Simulation summary

With r2SCAN meta-GGA, we obtain for Al3BC3 [P63/mmc] a shear modulus of elasticity of 62.5 GPa and a Young's modulus of elasticity of 166 GPa. In the lab, Al3BC3 (phase not stated) shows a shear modulus of 64 GPa (ceramic) and a Young's modulus of 163 GPa (ceramic). With r2SCAN+U, we obtain for Mo$_{3}$O$_{8}$ [Cmmm, #65] a shear modulus of elasticity of 89 GPa and a Young's modulus of elasticity of 232 GPa. Calculations on L12 NbZn$_{3}$ with r2SCAN meta-GGA yield a shear modulus of elasticity of 81 GPa and a Young's modulus of elasticity of 203 GPa. With r2SCAN meta-GGA, we obtain for GaNbO$_{4}$ (gallium orthoniobate) [Pnc2, #30] a shear modulus of elasticity of 73.7 GPa and a Young's modulus of elasticity of 197 GPa. Calculations on MoBe$_{2}$C$_{2}$ [P$\bar{3}$m1, #164] with DFT (PBE) yield a shear modulus of elasticity of 213 GPa and a Young's modulus of elasticity of 501 GPa. With r2SCAN+rVV10, we obtain for monoclinic Mo$_{8}$O$_{23}$ [P2/c, #13] (NSP calculation) a shear modulus of elasticity of 51.6 GPa and a Young's modulus of elasticity of 134 GPa. Calculations on Os2B [P63/mmc] (no spin) with r2SCAN meta-GGA yield a shear modulus of elasticity of 212 GPa and a Young's modulus of elasticity of 538 GPa. Calculations on TbPtBi [P6$_{3}$mc, #186] with r2SCAN meta-GGA yield a shear modulus of elasticity of 37.1 GPa and a Young's modulus of elasticity of 97.1 GPa. With r2SCAN meta-GGA, we obtain for Na$_{2}$WO$_{4}$ (sodium wolframate) [Fddd, #70] a shear modulus of elasticity of 13 GPa and a Young's modulus of elasticity of 35 GPa. Calculations on Pd$_{2}$AgCd [Fm$\bar{3}$m, #225] with r2SCAN meta-GGA yield a shear modulus of elasticity of 25 GPa and a Young's modulus of elasticity of 72 GPa. With DFT (PBE), we obtain for ScNiBe2 [Cmcm] a shear modulus of elasticity of 26 GPa and a Young's modulus of elasticity of 70 GPa. With DFT (PBE), we obtain for LiH (lithium hydride) [F$\bar{4}$3m, #216] a shear modulus of elasticity of 16.3 GPa and a Young's modulus of elasticity of 41 GPa. As measured, LiH (Fm-3m) has a shear modulus of 35 GPa (polycrystal, 298 K, 7Li isotope, ultrasound) and a Young's modulus of 77.6 GPa (powder, ultrasonic pulse-echo).